Computed values

Formula & Space group & System & Theory & Remark & Result & experimental value \\
\hline
RhZr2N2 & I4/mmm & - & phonons alone in PBEsol, at 300 K & - & electron mean free path at 300 K 8.9 nm & - \\
calcium zirconium fluoride Ca$_{5}$Zr$_{3}$F$_{22}$ & P2$_{1}$2$_{1}$2, No. 18 & - & r2SCAN & - & ε(0) 11 & - \\
aluminium trichloride & C2/m, No. 12 & - & r²SCAN+rVV10 & - & magnetic moment per atom 0.0 Bohr magnetons per atom & - \\
potassium copper zirconium selenide KCuZrSe$_{3}$ & Cmcm, No. 63 & - & a calculation of effective masses (r²SCAN on HSE06's structure, without spin-orbit coupling) & - & minimum eigenvalue of the hole effective-mass tensor 0.21 m₀; maximum eigenvalue of the hole effective-mass tensor 12.66 m₀; splitting between the top two valence bands at the VBM 0.31 eV; minimum energy separation to the next conduction band for states near the CBM 0.00 eV; minimum VB1–VB2 splitting over states near the VBM 0.24 eV; average effective mass of the heavier carrier (r2SCAN) 0.71 m₀ & - \\
Li4AgH3 & I4mm & - & r²SCAN, for the best-conducting or the mean polarisation & - & photon energy at which the interband ε$_{2}$ reaches 1 for the best-conducting or the mean polarization 0.31 eV; lowest plasmon energy (best-conducting or mean polarization) 2.07 eV & - \\
lead germanide PbGe$_{2}$ & I4$_{1}$/amd, No. 141 & - & r2SCAN & - & ΔH$_{f}$ 0.2 eV/atom & - \\
RbPt2Be2 & I4/mmm & - & r2SCAN & - & atomic volume 19 Å³ per atom & - \\
rubidium sodium copper sulfide Rb$_{2}$NaCuS$_{2}$ & C2/c, No. 15 & element: Cu & r2SCAN & - & V$_{zz}$(Cu) -11.66 10²¹ V/m²; EFG asymmetry parameter η at Cu 0.11; quadrupolar coupling constant C$_{Q}$ of copper-63 62.04 MHz; quadrupole resonance frequency ν$_{NQR}$ of ⁶³Cu 31.08 MHz & - \\
KBaNb2O6 & P4/mmm, No. 123 & - & phonons alone in r²SCAN, at 300 K & - & electron mean free path λ at 300 K (r2SCAN) 10.9 nm & - \\
ScCl2F & Immm & - & r²SCAN+rVV10 & - & mass density 2.60 g/cm^3; ΔE vs. competing phases -1 meV atom⁻¹; crystal binding energy relative to isolated atoms 5.03 eV/atom & - \\
zinc-blende MnSe & F-43m & - & r²SCAN+rVV10, averaged at 300 K & - & average hole effective mass 4.14 m₀ & - \\
zirconium trisulphide & P2$_{1}$/m, No. 11 & - & HSE06+D3 & - & ΔH$_{f}$ -1.4 eV/atom & formation enthalpy -619.8 kJ/mol (powder, assessed value from Chemical Thermodynamics of Zirconium) \\
rubidium thallium oxide RbTlO & C2/m, No. 12 & - & r²SCAN+rVV10 & - & mass density 6.83 g/cm^3; ΔE vs. competing phases -104 meV atom⁻¹; crystal binding energy relative to isolated atoms 3.12 eV/atom & - \\
titanium niobium hydride Ti$_{2}$NbH$_{2}$ & I4/mmm, No. 139 & - & r2SCAN & - & atomic volume 11 Å³ per atom & - \\
Th$_{2}$Au intermetallic & I4/mcm, No. 140 & - & r2SCAN & - & magnetic moment per atom 0.0 Bohr magnetons per atom & - \\
Rb2PbF4 & Pnma & - & r2SCAN & - & magnetic moment per atom 0.0 Bohr magnetons per atom & - \\
cubic thallium monoiodide & - & - & r²SCAN+rVV10 & without LO-TO splitting & ω$_{max}$(Γ) 35 cm-1 & zone-centre TO phonon 53 cm⁻¹ (CsCl type, infrared absorption) \\
YPtAl intermetallic & P$\bar{6}$2m, No. 189 & - & r2SCAN & - & ΔH$_{f}$ -1.2 eV/atom & - \\
Hg$_{2}$SbBr & Pmma, No. 51 & - & r²SCAN+D4 & - & atomic volume 35 Å³ per atom & - \\
ThCuTl intermetallic & P6$_{3}$mc, No. 186 & - & r2SCAN & - & magnetic moment per atom 0.0 Bohr magnetons per atom & - \\
KBe(CO$_{3}$)F & P3, No. 143 & - & r2SCAN & - & calculated bandgap energy 6.0 eV & - \\
Na$_{2}$SiS$_{3}$ & Cmc2$_{1}$, No. 36 & - & HSE06 & - & calculated E$_{g}$ (direct) 4.29 eV & - \\
BC$_{2}$N & P222$_{1}$, No. 17 & - & r²SCAN with spin-orbit coupling & - & valence-band-edge spin splitting calculated with r²SCAN 0.000 meV; r2SCAN-calculated Rashba SOC parameter α of the VB edge 0.01 eV Å; r2SCAN spin splitting at the conduction band minimum 0.000 meV; r²SCAN conduction-band-edge Rashba constant 0.00 eV Å; r2SCAN VBM valley splitting 0.000 meV & - \\
BaGa2As2 & P21/c & - & r2SCAN & - & mass density 5.45 g/cm^3; ΔE vs. competing phases -29 meV atom⁻¹; crystal binding energy relative to isolated atoms 3.50 eV/atom & BaGa2As2 (phase not stated): density 5.53 g/cm³ (200 K, calculated from X-ray cell) \\